{"formula": "Pb3S2Se", "sg": "I4/mmm", "case": "+1.6% biaxial strain in the (001) plane", "xc": "GLLB-SC", "calculated minimum vertical band gap [eV]": 1.270}
{"formula": "Li2BiNbO6", "sg": "Fm-3m", "xc": "HSE03", "calculated minimum vertical band gap [eV]": 2.224}
{"formula": "SnGeSi2O8", "sg": "Immm", "case": "at 9 GPa", "xc": "DFT (PBEsol)", "calculated minimum vertical band gap [eV]": 2.878}
{"formula": "Sc2TaNbO8", "sg": "P2", "case": "-1.2% uniaxial strain along [100]", "xc": "DFT-LDA", "calculated minimum vertical band gap [eV]": 3.689}
{"formula": "MoSeTe", "sg": "P-3m1", "case": "+1.5% biaxial strain in the (0001) plane, other dimensions held", "xc": "rev-vdW-DF2", "calculated minimum vertical band gap [eV]": 1.110}
{"formula": "ordered Ge0.2Si0.8C", "sg": "I-4m2", "xc": "AM05", "calculated minimum vertical band gap [eV]": 1.456}
{"formula": "layered perovskite Li2La2Ti3O10", "case": "at 4 GPa", "lab value": "Li2La2Ti3O10 (I4/mmm) at ambient pressure: band gap = 3.64 eV (powder)", "xc": "DFT (PBEsol)", "calculated minimum vertical band gap [eV]": 2.154}
{"formula": "ordered Hf0.75Zr0.25O2", "sg": "Amm2", "xc": "LDA (VWN)", "calculated minimum vertical band gap [eV]": 4.359}
{"formula": "CaFe2TiO6", "sg": "R3", "xc": "PBE+U", "calculated minimum vertical band gap [eV]": 2.121}
{"formula": "PbMg3S4", "sg": "R3m", "case": "at 2 GPa", "xc": "DFT (PBE)", "calculated minimum vertical band gap [eV]": 1.733}
{"formula": "MgCd2ZnS4", "sg": "P3m1", "xc": "HSE06@PBE", "calculated minimum vertical band gap [eV]": 2.636}
{"formula": "ordered In0.75Al0.25P", "sg": "Cm", "case": "-2.4% uniaxial strain along [001], other dimensions held", "lab value": "In0.75Al0.25P (alloy, P63mc): band gap = 2.05 eV (nanostructure, 300 K, cathodoluminescence)", "xc": "WC", "calculated minimum vertical band gap [eV]": 1.043}